First-principles data

Calculations on NdCoGe (P4/nmm, no. 129) with r2SCAN meta-GGA yield a bulk modulus of 76 GPa.

Calculations on LiLuScTaO₆ (R3, no. 146) with r2SCAN meta-GGA yield a net magnetic moment of 0.0 μB/atom.

Calculations on SrYO₂ (P2₁/m, no. 11) with r2SCAN meta-GGA yield a density of 4.66 g/cm³, an energy above competing phases of 59 meV/atom, a cohesive energy of 6.01 eV/atom and a states at Fermi level of 0.08 per eV per atom.

Calculations on Rh₂SbTe₆ (R-3, no. 148) (spin-unpolarized) with r2SCAN+rVV10 yield a formation energy of -0.3 eV/atom.

Calculations on Ca₃₈Mn₇Bi₁₅N₁₅ (P4/mmm, no. 123) with r2SCAN+rVV10 yield a formation energy of -1.1 eV/atom.

Calculations on Y₃CuAs₂O₂ (Amm2, no. 38) with r2SCAN+rVV10 yield a formation energy of -2.3 eV/atom.

With r2SCAN meta-GGA, we obtain for Ta₂Co₃Si (P6₃/mmc, no. 194) a density of 12.55 g/cm³, an energy above competing phases of 14 meV/atom, a cohesive energy of 6.19 eV/atom and a states at Fermi level of 0.91 per eV per atom.

Calculations on Fe₂ScSbS₅ (C2/m, no. 12) with r2SCAN+rVV10 yield a density of 3.88 g/cm³, an energy above competing phases of 83 meV/atom and a cohesive energy of 4.46 eV/atom.

With HSE06 hybrid DFT, we obtain for Pb2Tc3O8 (P2/m) a volume of 12 Å³/atom.

Calculations on Nb₃InBi (I4mm, no. 107) with r2SCAN+rVV10 yield a volume of 22 Å³/atom.

With r2SCAN+rVV10, we obtain for Mn₃RuGaSb₅ (P3m1, no. 156) a density of 7.22 g/cm³, an energy above competing phases of 76 meV/atom, a cohesive energy of 3.60 eV/atom and a states at Fermi level of 0.41 per eV per atom.

Calculations on Ta₂ReCo₅B₂ (Cmmm, no. 65) with a learned potential, on a structure that the potential relaxed and DFT didn't yield a volume by a learned potential, on a structure that it relaxed and DFT didn't of 11.03 Å³ per atom, a formation energy by a learned potential, on a structure that it relaxed and DFT didn't of -0.292 eV per atom and an energy above rivals by a learned potential, on a structure that it relaxed and DFT didn't of 86 meV per atom.

With r2SCAN meta-GGA, we obtain for L21 Ni₂VGa a volume of 12 Å³/atom. Experiment gives it a volume of 12.23 Å³/atom (diffraction).

With r2SCAN meta-GGA, we obtain for TiCr₄B₁₀ (P-6m2, no. 187) a net magnetic moment of 0.0 μB/atom.

Calculations on Na₄SrLa₃Ta₂V₆O₂₄ (R32, no. 155) with r2SCAN meta-GGA (remark: the magnetic order is undecided) yield a largest atomic moment of 0.93 μB, a magnetisation of 0.18 T and a size of the spin polarisation at Fermi level of 100 %.

Calculations on Ba₃B₂Se₆ (R-3c, no. 167) with HSE06 hybrid DFT yield a calculated band gap of 3.4 eV.